First-principles data

* Li2Tl2STe2Se (space group C2, No. 5): HSEsol atomic volume 28 Å^3/atom
* CsNaCdSe2 (space group I-4m2, No. 119): PET-OMat-S (machine-learned potential) atomic volume 32 Å^3/atom
* IrN2 (space group P21/c), -2.4% biaxial strain in the (010) plane: CHGNet 0.3.0 (machine-learned potential) (remark: doubtful) atomic volume 9 Å^3/atom
* HfSn2S6 (space group R-3), at 1 GPa: r2SCAN+rVV10 atomic volume 22 Å^3/atom
* HfPbSi2O8 (space group I-4m2, No. 119): SG4 atomic volume 11 Å^3/atom
* NiSn (space group P63/mmc, No. 194), +1.5% uniaxial strain along [0001]: PET-MAD-S 1.6 (machine-learned potential) atomic volume 17 Å^3/atom; vs measured: unstrained NiSn (P63/mmc): volume = 18.18 Å³/atom (diffraction)
* cotunnite HfO2 (space group Pnma, No. 62), -2.4% biaxial strain in the (001) plane: PET-MAD-S 1.6 (machine-learned potential) atomic volume 10 Å^3/atom; vs measured: unstrained HfO2 (P21/c): volume = 11.53 Å³/atom (diffraction)
* Pt2AgCu (space group P4mm, No. 99): PET-OMAD-S (machine-learned potential) atomic volume 14 Å^3/atom
* ordered In3Se0.5S1.5 (space group Pm, No. 6): r²SCAN atomic volume 25 Å^3/atom
* Ag2Fe2SeTe3 (space group C2): MACE-MPA-0 (machine-learned potential) (remark: not the ground state) atomic volume 28 Å^3/atom
* FeSi2 (space group Fmmm, No. 69): SevenNet-l3i5 (machine-learned potential) atomic volume 12 Å^3/atom; vs measured: FeSi2 (P4/mmm): volume = 12.88 Å³/atom (diffraction)
* MgHf2Au3 (space group P4/mmm), at 7.5 GPa: r²SCAN atomic volume 18 Å^3/atom
* Hf2MnFeRu4 (space group I4/mmm): LDA atomic volume 14 Å^3/atom
* Sc2PN (space group P4/mmm, No. 123), at 1.5 GPa: HSE atomic volume 15 Å^3/atom
* β-W, +1% uniaxial strain along [110]: EAM (force field) atomic volume 15 Å^3/atom; vs measured: unstrained W (Pm-3n): volume = 16.42 Å³/atom (diffraction)
* CaMgIn (space group P4/nmm, No. 129), at 1 GPa: r²SCAN atomic volume 27 Å^3/atom
* Ta3C2S (space group P63/mmc): LDA atomic volume 12 Å^3/atom
* TiFeTe (space group F-43m): HSE atomic volume 16 Å^3/atom
* HfIrGe (space group P-6m2): GGA-PBEsol atomic volume 16 Å^3/atom
* Rh2CuGe (space group P4/mmm, No. 123): r²SCAN atomic volume 13 Å^3/atom
* 1T-CaI2: PET-MAD-S 1.6+D3(BJ) (machine-learned potential) atomic volume 40 Å^3/atom
* InAlPAs (space group P3m1, No. 156): LDA atomic volume 24 Å^3/atom
* Zr2VB4 (space group Immm), -1.2% biaxial strain in the (001) plane: r2SCAN+rVV10 atomic volume 11 Å^3/atom
* Pd, +0.8% uniaxial strain along [111]: MACE-MPA-0 (machine-learned potential) atomic volume 16 Å^3/atom; vs measured: unstrained Pd (Fm-3m): volume = 14.71 Å³/atom (diffraction)
* Pt5Sn (space group C2/m, No. 12): GGA-PBEsol atomic volume 16 Å^3/atom
* Sc4HfRu (space group P4/mmm, No. 123): optB88-vdW atomic volume 21 Å^3/atom
* Rb2LiYBr6 elpasolite (space group Fm-3m): SevenNet-l3i5 (machine-learned potential) atomic volume 34 Å^3/atom
* LaInO3 (space group P63/mmc, No. 194), at 8 GPa: SevenNet-0 (machine-learned potential) atomic volume 15 Å^3/atom; vs measured: LaInO3 (Pnma) at ambient pressure: volume = 13.97 Å³/atom (295 K, diffraction)
* La2P (space group I41/amd, No. 141): r²SCAN atomic volume 34 Å^3/atom
* Ti4Pd (space group I4/mmm): EAM (force field) (remark: doubtful: it relaxed to a cell whose proportions differ from the given one's by over 8%) atomic volume 17 Å^3/atom
* BaAl2Te4 (space group I422, No. 97): PBEsol+D3(BJ) atomic volume 32 Å^3/atom; vs measured: BaAl2Te4 (P4/nbm): volume = 34.77 Å³/atom (diffraction)
* SrMgPdGe2 (space group I-4m2, No. 119): WC atomic volume 21 Å^3/atom